Computed values

* wurtzite-derived BeSiN2: MS2 modulus of elasticity in shear (isotropic) 185 GPa, isotropic modulus of elasticity E 441 GPa, polycrystalline Poisson's ratio ν 0.190, c11 526 GPa, c12 126 GPa, c13 82.2 GPa
* chalcopyrite CuInTe2: revPBE+D3 modulus of elasticity in shear (isotropic) 19.2 GPa, isotropic modulus of elasticity E 51.2 GPa, polycrystalline Poisson's ratio ν 0.333, c11 66.6 GPa, c12 44.1 GPa, c13 43.3 GPa [measured: Young's modulus = 64 GPa (chalcopyrite, ultrasound), Poisson's ratio = 0.313]
* YBCO (Ba2YCu3O7): vdW-DF2 modulus of elasticity in shear (isotropic) 48.0 GPa, isotropic modulus of elasticity E 123 GPa, polycrystalline Poisson's ratio ν 0.287, c11 188 GPa, c12 105 GPa, c13 50.9 GPa [measured: shear modulus = 38.5 GPa (291 K, bulk YBCO with microcracks), Young's modulus = 157.9 GPa (powder, 0 K, ultrasonic pulse-echo), Poisson's ratio = 0.163 (4.2% porosity)]
* L12 ScAl3 (space group Pm-3m): optB86b-vdW modulus of elasticity in shear (isotropic) 71.2 GPa, isotropic modulus of elasticity E 168 GPa, polycrystalline Poisson's ratio ν 0.183, c11 184 GPa, c12 40.8 GPa, c13 40.8 GPa [measured: shear modulus = 68.4 GPa (polycrystal, ultrasonic pulse echo), Young's modulus = 166 GPa (295 K), Poisson's ratio = 0.22 (L1_2, 298 K)]
* zinc-blende InP (space group F-43m): vdW-DF3-opt2 modulus of elasticity in shear (isotropic) 30.7 GPa, isotropic modulus of elasticity E 79.1 GPa, polycrystalline Poisson's ratio ν 0.290, c11 89.1 GPa, c12 49.5 GPa, c13 49.5 GPa [measured: shear modulus = 36.5 GPa (zincblende, isotropic polycrystal average), Young's modulus = 89 GPa, Poisson's ratio = 0.369 (zincblende, single crystal, 300 K, stress and transverse strain within {111} plane, from measured elastic constants, ultrasonic wave velocities), C11 = 102.2 GPa (zinc blende, 300 K), C12 = 57.6 GPa (cubic ZnS structure)]
* jacobsite (MnFe2O4): optB88-vdW modulus of elasticity in shear (isotropic) 50.5 GPa, isotropic modulus of elasticity E 137 GPa, polycrystalline Poisson's ratio ν 0.355, c11 202 GPa, c12 135 GPa, c13 135 GPa
* hübnerite (MnWO4): r2SCAN+U modulus of elasticity in shear (isotropic) 54.6 GPa, isotropic modulus of elasticity E 145 GPa, polycrystalline Poisson's ratio ν 0.327, c11 207 GPa, c12 97.7 GPa, c13 110 GPa
* modified-fluorite RuO2: r2SCAN+D3 modulus of elasticity in shear (isotropic) 162 GPa, isotropic modulus of elasticity E 404 GPa, polycrystalline Poisson's ratio ν 0.250, c11 457 GPa, c12 176 GPa, c13 176 GPa
* bcc Ba: DFT (PBE) modulus of elasticity in shear (isotropic) 5.63 GPa, isotropic modulus of elasticity E 13.9 GPa, polycrystalline Poisson's ratio ν 0.236, c11 11.8 GPa, c12 7.3 GPa, c13 7.3 GPa [measured: shear modulus = 4.9 GPa (bcc), Young's modulus = 12.8 GPa (A2, 298 K), Poisson's ratio = 0.276 (bcc (A2)), C11 = 12.6 GPa (single crystal), C12 = 8 GPa (single crystal)]
* MnAl2O4 spinel (space group Fd-3m, No. 227): r2SCAN+D4 modulus of elasticity in shear (isotropic) 82.8 GPa, isotropic modulus of elasticity E 219 GPa, polycrystalline Poisson's ratio ν 0.321, c11 281 GPa, c12 165 GPa, c13 165 GPa [measured: shear modulus = 88.7 GPa (single crystal, Brillouin scattering), C11 = 271.3 GPa (single crystal, Brillouin scattering), C12 = 164.8 GPa (single crystal, Brillouin scattering)]
* Ge: LAK modulus of elasticity in shear (isotropic) 46.0 GPa, isotropic modulus of elasticity E 111 GPa, polycrystalline Poisson's ratio ν 0.204, c11 113 GPa, c12 37.2 GPa, c13 37.2 GPa [measured: shear modulus = 54.8 GPa, Young's modulus = 133 GPa (polycrystal, 298 K), Poisson's ratio = 0.26 (296 K), C11 = 128.4 GPa (single crystal), C12 = 48 GPa (cubic, single crystal, 298 K)]
* huntite-type GdFe3(BO3)4: r2SCANh modulus of elasticity in shear (isotropic) 60.4 GPa, isotropic modulus of elasticity E 164 GPa, polycrystalline Poisson's ratio ν 0.354, c11 346 GPa, c12 196 GPa, c13 114 GPa
* α-Sr3(PO4)2 (space group R-3m, No. 166): vdW-DF3-opt2 modulus of elasticity in shear (isotropic) 50.4 GPa, isotropic modulus of elasticity E 129 GPa, polycrystalline Poisson's ratio ν 0.278, c11 158 GPa, c12 63.7 GPa, c13 55.9 GPa
* β-brass (CuZn) (space group Pm-3m): OFR2 modulus of elasticity in shear (isotropic) 36.7 GPa, isotropic modulus of elasticity E 101 GPa, polycrystalline Poisson's ratio ν 0.380, c11 148 GPa, c12 137 GPa, c13 137 GPa [measured: shear modulus = 36.9 GPa (298 K, Hill average of single-crystal elastic constants, ultrasonic), Poisson's ratio = 0.356 (298 K, adiabatic, Hill average of single-crystal elastic constants, ultrasonic), C11 = 129 GPa (298 K, adiabatic), C12 = 110 GPa (B2, single crystal, 298 K); CuZn (bcc): Young's modulus = 98.067 GPa (polycrystal)]
* ScAlO3 perovskite (space group Pnma, No. 62): B3LYP modulus of elasticity in shear (isotropic) 123 GPa, isotropic modulus of elasticity E 311 GPa, polycrystalline Poisson's ratio ν 0.262, c11 449 GPa, c12 154 GPa, c13 128 GPa [measured: shear modulus = 140 GPa (perovskite, isotropic aggregate value)]
* tetragonal CdSiP2 (space group I-42d, No. 122): HSE06+D3 modulus of elasticity in shear (isotropic) 43.7 GPa, isotropic modulus of elasticity E 113 GPa, polycrystalline Poisson's ratio ν 0.295, c11 137 GPa, c12 67.6 GPa, c13 75.0 GPa
* cubic Ca3Al2Si3O12 (space group Ia-3d, No. 230): LAK modulus of elasticity in shear (isotropic) 111 GPa, isotropic modulus of elasticity E 274 GPa, polycrystalline Poisson's ratio ν 0.237, c11 331 GPa, c12 95.3 GPa, c13 95.3 GPa [measured: shear modulus = 107 GPa (cubic garnet, single crystal, resonant ultrasound spectroscopy), Poisson's ratio = 0.234 (295 K, Voigt-Reuss-Hill average of measured elastic constants), C11 = 321.7 GPa (grossular, garnet, single crystal, 298 K, 99 mol% grossular), C12 = 91 GPa (295 K, Brillouin scattering)]
* cubic ZrW2O8 (space group P2_13, No. 198): revPBE modulus of elasticity in shear (isotropic) 30.9 GPa, isotropic modulus of elasticity E 82.0 GPa, polycrystalline Poisson's ratio ν 0.328, c11 127 GPa, c12 55.8 GPa, c13 55.8 GPa [measured: C11 = 128.4 GPa (alpha, cubic, 300 K, resonant ultrasound), C12 = 75.5 GPa (0 K, resonant ultrasound)]
* CrAs (space group Pnma): PBE+D3 modulus of elasticity in shear (isotropic) 79.2 GPa, isotropic modulus of elasticity E 189 GPa, polycrystalline Poisson's ratio ν 0.195, c11 203 GPa, c12 77.5 GPa, c13 67.5 GPa
* 3C-SiC (space group F-43m): rev-vdW-DF2 modulus of elasticity in shear (isotropic) 188 GPa, isotropic modulus of elasticity E 436 GPa, polycrystalline Poisson's ratio ν 0.161, c11 385 GPa, c12 129 GPa, c13 129 GPa [measured: shear modulus = 186 GPa (β), Young's modulus = 420 GPa (β), Poisson's ratio = 0.19 (β), C11 = 390 GPa (cubic), C12 = 142 GPa (zinc blende (3C, beta), quoted earlier experiment)]
* pseudobrookite-type MgTi2O5: revTPSS modulus of elasticity in shear (isotropic) 74.1 GPa, isotropic modulus of elasticity E 194 GPa, polycrystalline Poisson's ratio ν 0.308, c11 313 GPa, c12 149 GPa, c13 106 GPa [measured: Young's modulus = 241 GPa (polycrystal)]
* AlB2-type TaB2 (space group P6/mmm, No. 191): rVV10 modulus of elasticity in shear (isotropic) 191 GPa, isotropic modulus of elasticity E 474 GPa, polycrystalline Poisson's ratio ν 0.238, c11 588 GPa, c12 141 GPa, c13 210 GPa [measured: shear modulus = 228 GPa (powder), Young's modulus = 478 GPa (ceramic, 298 K, extrapolated to zero porosity)]
* dreyerite (BiVO4): r2SCAN+D4 modulus of elasticity in shear (isotropic) 37.9 GPa, isotropic modulus of elasticity E 104 GPa, polycrystalline Poisson's ratio ν 0.365, c11 214 GPa, c12 47.2 GPa, c13 92.4 GPa
* antiferroelectric KCN: r2SCAN meta-GGA modulus of elasticity in shear (isotropic) 6.08 GPa, isotropic modulus of elasticity E 16.4 GPa, polycrystalline Poisson's ratio ν 0.344
* zircon-type HoVO4: HSE06 hybrid DFT modulus of elasticity in shear (isotropic) 56.0 GPa, isotropic modulus of elasticity E 149 GPa, polycrystalline Poisson's ratio ν 0.327, c11 256 GPa, c12 49.2 GPa, c13 90.7 GPa [measured: C11 = 246.4 GPa]
* Cu: BLYP modulus of elasticity in shear (isotropic) 36.8 GPa, isotropic modulus of elasticity E 99.9 GPa, polycrystalline Poisson's ratio ν 0.356, c11 144 GPa, c12 102 GPa, c13 102 GPa [measured: shear modulus = 44 GPa (approximate), Young's modulus = 120 GPa (hard drawn), Poisson's ratio = 0.34 (fcc, 298 K), C11 = 168.4 GPa (cubic, single crystal, 298 K), C12 = 121 GPa (single crystal, 300 K)]
* monazite NdPO4: PBE+D3 modulus of elasticity in shear (isotropic) 58.7 GPa, isotropic modulus of elasticity E 151 GPa, polycrystalline Poisson's ratio ν 0.289, c11 254 GPa, c12 69.0 GPa, c13 73.1 GPa [measured: shear modulus = 63 GPa (polycrystal), Young's modulus = 157 GPa (monazite)]
* gray As: vdW-DF-cx modulus of elasticity in shear (isotropic) 38.8 GPa, isotropic modulus of elasticity E 94.0 GPa, polycrystalline Poisson's ratio ν 0.212, c11 144 GPa, c12 42.7 GPa, c13 30.5 GPa [measured: Young's modulus = 75.8 GPa, C11 = 130 GPa (trigonal, single crystal, 298 K), C12 = 30.3 GPa (trigonal, single crystal, 298 K), C13 = 64.3 GPa (single crystal, ultrasonic pulse echo)]
* half-Heusler ErPdBi: r2SCAN meta-GGA modulus of elasticity in shear (isotropic) 42.7 GPa, polycrystalline Poisson's ratio ν 0.297, c11 143 GPa, c12 65.0 GPa, c13 65.0 GPa, c33 143 GPa
* orthorhombic Cs2CuCl4 (space group Pnma, No. 62): revPBE+D3 modulus of elasticity in shear (isotropic) 3.98 GPa, isotropic modulus of elasticity E 10.7 GPa, polycrystalline Poisson's ratio ν 0.342, c11 19.1 GPa, c12 5.1 GPa, c13 8.8 GPa
* ε-FeSi: B3LYP modulus of elasticity in shear (isotropic) 106 GPa, isotropic modulus of elasticity E 252 GPa, polycrystalline Poisson's ratio ν 0.190, c11 253 GPa, c12 77.0 GPa, c13 77.0 GPa [measured: shear modulus = 116.5 GPa (ultrasonic interferometry with synchrotron X-rays), Young's modulus = 310 GPa, C11 = 316.7 GPa (single crystal, 300 K), C12 = 112.9 GPa (single crystal, 292.8 K, ultrasonic pulse-echo)]
* Cr2AlC MAX phase: DFT (PBEsol) modulus of elasticity in shear (isotropic) 146 GPa, isotropic modulus of elasticity E 353 GPa, polycrystalline Poisson's ratio ν 0.210, c11 395 GPa, c12 90.2 GPa, c13 118 GPa [measured: shear modulus = 116 GPa (211 MAX phase), Young's modulus = 288 GPa, Poisson's ratio = 0.2]